First-principles data

| Formula | Symmetry | Case | observed | Functional | Remark | Result |
|---|---|---|---|---|---|---|
| Sn$_{2}$CGe(11$\bar{2}$0) surface | No. 160 | t$_{film}$ = 5.9 Å | - | DFT (PBEsol) | - | CBM depth below vacuum 4.22 eV |
| gamma-indium monoselenide | - | 2D sheet, layer count 1 | - | PET-OMAD-S+D3(BJ) (machine-learned potential) | - | cleavage energy E$_{cl}$ 0.50 J m-2 |
| SnGeRhVTe$_{6}$ | - | 2D sheet | - | DFT (PBE) | - | highest spin moment of any atom 1.924 Bohr magnetons |
| SiO2 | P1 | As substituting for O (site 3 of 8), 1 in 16 | - | DFT (PBEsol) | - | net μ$_{spin}$ per cell 1 Bohr magnetons; highest spin moment of any atom 0.333 Bohr magnetons |
| TlGaTeS | R3m | sheet, 4 layers | - | r2SCAN+SOC | - | N(E$_{F}$) 0.149 states/eV per atom |
| Ge2CO2 | I-4m2 | sheet, 3 layers | - | HSE06@PBE | - | theoretical energy gap 2.85 eV |
| HfSn$_{2}$S$_{6}$ | No. 12 | P$_\text{S}$ center (next to 3 Sn), 1/18 substitution | - | PBE+D3(BJ) | doubtful | net μ$_{spin}$ per cell 0.293 Bohr magnetons; highest spin moment of any atom 0.053 Bohr magnetons |
| ScInAlN$_{3}$ | No. 156 | neutral Al$_\text{In}$ center, calculated in a cell of 24 atoms | - | DFT (PBE) | - | mean outward displacement of first-shell atoms from the defect site -0.115 Å; max. displacement of host atoms 0.366 Å |
| CsMgCl$_{3}$ (cesium magnesium trichloride) | No. 194 | (10$\bar{1}$0) facet, t$_{film}$ = 6.2 Å | - | DFT (PBEsol) | - | surface energy 0.11 J m-2 |
| L12 PtNi$_{3}$(111) surface | No. 221 | t$_{film}$ = 8.4 Å | - | DFT-LDA | - | work function φ 5.58 eV |
| chalcopyrite LiInS2 | I-42d | Sb substituting for S, 6.25% Sb | undoped LiInS2 (Pna21): band gap = 3.56 eV (295 K, optical transmittance) | revPBE | - | theoretical largest spacing between adjacent energy levels near the Fermi level 0.648 eV; theoretical energy of the lowest unoccupied state relative to the highest occupied state 0.527 eV |
| β-lutetium pyrosilicate(110) surface | - | t$_{film}$ = 15.9 Å | - | AM05 | doubtful: it includes the strain energy of another functional's geometry | surface energy 1.10 J m-2 |
| PtNiSi$_{2}$ | No. 26 | neutral V$_\text{Ni}$ center, calculated in a cell of 32 atoms | - | DFT (PBEsol) | - | mean outward displacement of first-shell atoms from the defect site -0.065 Å; max. displacement of host atoms 0.182 Å |
| Cu2NiSn | P21/m | (010) surface, 6.4 Å film | - | r2SCAN meta-GGA | doubtful: it includes the strain energy of another functional's geometry | surface energy 1.13 J m-2 |
| ordered Mg$_{0.4}$Zn$_{0.6}$O | No. 44 | - | - | DFT (PBEsol) | - | formation enthalpy -1.97 eV/atom |
| ordered Sn$_{0.5}$Ge$_{0.5}$O$_{2}$ | No. 13 | neutral V$_\text{Sn}$ center, 24-site supercell, all Δμ = 0 relative to the elemental phases | - | DFT-LDA | doubtful: it includes the strain energy of another functional's geometry | formation energy E$_{f}$ 11.50 eV |
| CdMnTi$_{2}$O$_{6}$ | No. 7 | In$_\text{Cd}$ center, 1/4 substitution | - | r2SCAN meta-GGA | not the ground state; doubtful: the moment doesn't fit the electron count, so bands are partly filled on this k-mesh | net μ$_{spin}$ per cell 20.26 Bohr magnetons; highest spin moment of any atom 4.116 Bohr magnetons |
| AgAlO$_{2}$ (silver aluminum oxide) | No. 194 | (11$\bar{2}$0) facet, t$_{film}$ = 5.8 Å | - | DFT (PBEsol) | - | CBM depth below vacuum 3.80 eV |
| PdSeS(010) surface | No. 29 | t$_{film}$ = 5.7 Å | bulk PdSeS (alloy, Pbca): band gap = 0.65 eV | r2SCAN meta-GGA | - | theoretical energy gap 0.98 eV |
| NbW$_{2}$Mo$_{2}$C$_{5}$ | No. 156 | Ti$_\text{W}$ center (site 2 of 2), 1/8 substitution | - | PET-OMat-S (machine-learned potential) | - | substitutional energy 0.02 eV |
| monoclinic GaAlO$_{3}$ | No. 12 | - | - | DFT (PBE) | doubtful: it includes the strain energy of another functional's geometry | formation enthalpy -2.30 eV/atom |
| zinc-blende TiC | F-43m | (110) surface, 5.0 Å film | TiC (Fm-3m): mean surface energy = 1.19 J/m² (polycrystal) | DFT (PBE) | doubtful: it includes the strain energy of another functional's geometry | surface energy 1.96 J m-2 |
| CeIr$_{2}$Si$_{2}$ | No. 129 | neutral V$_\text{Si}$ center (5-fold site), calculated in a cell of 30 atoms | - | DFT-LDA | doubtful | net μ$_{spin}$ per cell 0.000 Bohr magnetons |
| ZrTiO4 | P21212 | - | - | DFT (PBE) | - | volume per atom 11.6 Å3/atom |
| Fe$_{3}$CoNi$_{4}$B$_{4}$ | No. 38 | - | - | r2SCAN meta-GGA | - | net magnetization 0.77 Bohr magnetons per atom |
| KNaTeO3 | P3 | - | - | HSE06@PBE | - | theoretical energy gap 4.71 eV |
| CGeSi4 | Imm2 | (010) surface, 3.6 Å film | - | DFT (PBE) | doubtful: it includes the strain energy of another functional's geometry | surface energy 0.84 J m-2 |
| ordered Sn$_{0.5}$Ge$_{0.25}$Si$_{0.25}$ | No. 160 | neutral Si$_\text{Ge}$ center, 28-site supercell, all Δμ = 0 relative to the elemental phases | - | DFT (PBE) | - | formation energy E$_{f}$ 0.24 eV |
| ordered Ga$_{0.25}$Al$_{0.75}$N(11$\bar{2}$0) surface | No. 156 | t$_{film}$ = 7.9 Å | - | DFT (PBE) | - | surface energy 2.06 J m-2 |
| face-centered cubic titanium(110) surface | - | t$_{film}$ = 4.3 Å | - | DFT (PBEsol) | - | density of electronic states g(E) within roughly 0.2 eV on either side of the Fermi level 1.494 states/eV per atom |
| ordered In$_{0.5}$Ga$_{0.5}$Se$_{0.5}$Te$_{0.5}$ | No. 156 | 2D sheet, 2 ML | - | DFT-LDA | doubtful | IP 5.59 eV |
| zinc blende gallium(III) nitride | - | - | GaN (P63mc): volume = 11.52 Å³/atom (diffraction) | DFT (PBEsol) | - | volume per atom 11.4 Å3/atom |